Computed values

When lanthanum titanium germanide (LaTiGe₃) (P6₃/mmc, hexagonal) is calculated with DFT (r2SCAN), the a-axis length is 6.298 Å and the c lattice constant is 5.946 Å. Experimentally, it has a = 6.3, c = 5.915 Å (powder X-ray diffraction).